type IV KGdP4O12: calculated and measured properties

Volume. Calculations give 13.47 Å³/atom with r²SCAN. Experiment gives 13.55 Å³/atom (293 K, diffraction).